{"formula": "zinc-blende GaP", "sg": "F-43m", "case": "neutral Ga vacancy, 32-atom cell", "xc": "DFT-PBE", "mean outward shift of the defect site's first shell of neighbours [Å]": -0.103, "largest shift of a host atom [Å]": 0.103}
{"formula": "Li4TaBiV2O12", "sg": "R3", "xc": "DFT-r2SCAN", "remark": "doubtful", "electron effective mass [electron masses]": 3.05}
{"formula": "tetragonal ordered HfVGe0.5Si0.5", "sg": "P4mm, no. 99", "case": "neutral point defect H_i, 24-atom cell, from the pure elements", "xc": "SevenNet-0 (machine-learned potential)", "formation energy [eV]": -0.04}
{"formula": "monoclinic Rh2Cu3Al5", "sg": "Cm, no. 8", "case": "(010)-oriented surface, 4.1 Å film", "xc": "DFT-r2SCAN", "remark": "doubtful: it includes the strain energy of another functional's geometry", "surface energy [J/m²]": 1.62}
{"formula": "monoclinic ScNi6C2Te2", "sg": "Pm, no. 6", "xc": "DFT-PBEsol", "mean distance from Te to its 4 nearest neighbours [Å]": 2.550}
{"formula": "silver subfluoride (Ag2F)", "case": "neutral point defect V_Ag, 27-atom cell", "xc": "DFT-PBE", "density of states within about 0.4 eV of the Fermi level [states/eV per atom]": 0.118}
{"formula": "TlPbI3", "sg": "Cmcm", "xc": "DFT-PBEsol", "calculated widest gap near the Fermi level [eV]": 1.965, "calculated gap between filled and empty levels [eV]": 1.965, "expt.": "band gap = 2.23 eV (powder, 295 K, diffuse reflectance)"}
{"formula": "B20 RuGe", "sg": "P2_13, no. 198", "case": "(001)-oriented surface, 7.2 Å film", "xc": "DFT-PBEsol", "mean distance to the nearest neighbour [Å]": 2.465, "distance between the film's outermost nuclei [Å]": 5.730, "shortest distance between two atoms [Å]": 2.458}